DFT (r2SCAN) predicts that ScHfCN in P4/mmm, no. 123 has a formation energy of -1.6 eV per atom. DFT (r2SCAN) predicts that RbPtGa6 (101) in P4/mmm, no. 123 has a work function of 3.0 eV. When BiSb3Te6 (alloy, R-3m) is measured, the band gap is 0.17 eV (FTIR absorption edge). hybrid DFT (HSE06) gives BiSb3Te6 in R3m, no. 160 a theoretical least direct gap of 0.54 eV. r2SCAN+rVV10 gives the (10-10) surface of ScIn3P4 in P63mc an ionization potential of 5.9 eV. In experiments on LiInSe2 (orthorhombic, Pna21), the density is 4.47 g/cm³. r2SCAN+rVV10 predicts that LiInSe2 in I4_1/amd, no. 141 has a density of 5.37 g/cm³, an energy above competing phases of 76 meV/atom and a cohesive energy of 3.37 eV/atom. TDDFT on the F centre (PBE0, in an embedded cluster) gives MgO in Fm-3m a mean energy of the F centre's absorption band by TDDFT of 5.39 eV, a photon energy of the lowest part of the F centre's band by TDDFT of 5.39 eV and a splitting of the F centre's band by TDDFT of 0.00 eV. r2SCAN+rVV10 gives Cs3BiSe3 in P213 a volume of 42 Å³ per atom. r2SCAN+U predicts that Mg2VF6 in P4_2/mnm, no. 136 (remark: the magnetic order is undecided) has a net magnetic moment of 0.3 μB per atom.